Computed values

We ran r²SCAN on HfSnPtSe5S [P1] (remark: doubtful) and found that its mean electron effective mass is 0.72 m_e.
When CsMgCuSe2 [Cmme] is calculated with PET-OMat-S (machine-learned potential), the bulk modulus is 18 GPa.
We ran r²SCAN on Na2RhO2F [P-3m1] and found that its calculated band gap is 1.91 eV.
We ran PBE0 on B5P2As2Sb [R3m] and found that its calculated band gap is 1.72 eV.
When NbVN2 [P3m1] is calculated with HSE, the elastic constant C13 is 214.5 GPa, the elastic constant C33 is 538.4 GPa, the elastic constant C44 is 42.87 GPa, the Poisson's ratio (Hill average) is 0.394, the longitudinal speed of sound in a polycrystal is 7.409 km/s and the transverse speed of sound in a polycrystal is 3.096 km/s.
When WMoRu5Rh [Amm2] is calculated with GGA-PBEsol (remark: without LO-TO splitting), the highest zone-center phonon frequency is 245 cm-1.
We ran HSE on ThCdNAs [R-3m] (-1.5% uniaxial strain parallel to [11-20]) and found that its calculated smallest direct gap is 1.108 eV, its energy relative to the unstrained cell is 1.881 meV/atom and its uniaxial stress, positive in tension is -1.941 GPa.
Measurements on unstrained BaBiO3 (monoclinic distorted perovskite, C2/m) find a highest zone-centre phonon of 570 cm⁻¹ (Raman scattering). When rhombohedral barium bismuthate [R-3] (biaxially strained by +0.75% in the (11-20) plane) is calculated with GGA-PBEsol (remark: doubtful: the cells may differ in a second way, such as a distortion that only some of them made, so their differences needn't come from the stated change; without LO-TO splitting), the highest zone-center phonon frequency is 477 cm-1.
We ran r2SCAN+rVV10 on ZrHfS3Se [P3m1] and found that its volume is 23.3 Å³/atom.
We ran GGA-PBEsol on Ru2Al3 [I4/mmm] (biaxially strained by -3% in the (110) plane) and found that its lowest optical phonon at the zone centre (negative if imaginary) is 139.3 cm⁻¹.
When Tl2PdCl3Br [Amm2] is calculated with MACE-MPA-0 (machine-learned potential), the shear modulus (Hill average) is 5.48 GPa, the Young's modulus (Hill average) is 14.09 GPa, the Poisson's ratio (Hill average) is 0.285, the longitudinal speed of sound in a polycrystal is 1.955 km/s, the transverse speed of sound in a polycrystal is 1.072 km/s and the elastic Debye temperature is 108.9 K.
We ran LDA on ZrPtS3Te [P3m1] and found that its density of states within about 0.2 eV of the Fermi level is 0.233 states/eV per atom.